Computed values

tetragonal ordered KLiSe$_{0.5}$Te$_{0.5}$ (P4mm, #99), uniaxial strain ε = +2.4% along [110] by HSE06 => wavenumber of the lowest-lying optical phonon at the Brillouin zone centre (negative if imaginary) 78.26 1/cm
trigonal Y$_{3}$AsTe$_{2}$ (P-3m1, #164), +1.5% (0001) biaxial strain by r2SCAN+SOC => N(E) within ~0.2 eV of E$_{F}$ 0.444 states/eV per atom, strain-induced change in total energy 3.953 meV/atom, average in-plane normal stress (+ tensile, − compressive) 1.473 GPa
tetragonal Rb$_{2}$PdF$_{5}$ (P4/mmm, #123), external pressure of 7.5 GPa by r2SCAN (remark: without LO-TO splitting) => top zone-centre optical mode 590 1/cm
Cu3Au-type NbIr$_{3}$, external pressure of 2 GPa by HSE12 => theoretical bandgap energy 0.00 eV
orthorhombic CsMg$_{3}$ZnPAs$_{2}$ (Pmm2, #25) by r2SCAN => lattice parameter a 4.279 angstrom, cell parameter along the b axis 4.432 angstrom, cell length c 10.69 angstrom, mass per unit volume 3.704 g/cm^3, mean NN distance 2.733 angstrom
CsAuSe3 (C2/c) by PBEsol (remark: without LO-TO splitting) => top zone-centre optical mode 236 1/cm; vs lab value: highest zone-centre phonon 243 cm⁻¹ (powder, far-IR absorption)
trigonal MgCd$_{2}$S$_{3}$ (P-3m1, #164), +4.5% (0001) biaxial strain by PBEsol => V/N 19.9 Å3/atom
InScO3 (Imma) by PBEsol => transverse elastic wave velocity in the polycrystal 3.648 km/s, Debye characteristic temperature from elastic data 528.4 K